Calculated properties

We ran rigid-ion Morse (force field) on cubic SnBaO3 (space group Pm-3m, cubic) (+0.5% strain applied along the [001] axis) and found that its V/N is 14.1 A^3/atom. When unstrained SnBaO3 (Pm-3m) is measured, the volume is 13.87 Å³/atom (diffraction).
When Al2Ru4NbTi (space group P4/mmm, tetragonal) is calculated with revTPSS (remark: doubtful: it includes the strain energy of another functional's geometry), the ΔH_f is -0.72 eV/atom.
When MnLa3Br3 (space group Pm-3m, cubic) is calculated with DFT (PBEsol) (remark: not the ground state; doubtful: it includes the strain energy of another functional's geometry), the ΔH_f is -1.12 eV/atom.
We ran DFT (PBEsol) on Sb5Al3P4As4 (space group P1, triclinic) and found that its ΔH_f is -0.06 eV/atom.